When Si0.5Ge0.5 (diamond-type random alloy, Fd-3m) is measured, the highest zone-centre phonon is 490 cm⁻¹ (film, 300 K, Raman scattering). rhombohedral ordered Si<sub>0.5</sub>Ge<sub>0.5</sub> (R3m) (+1% equibiaxial strain in (0001), other strain components zero) was studied in DFT (PBEsol) (remark: without LO-TO splitting), where its highest phonon wavenumber at q = 0 (without LO–TO splitting) equals 449 cm-1.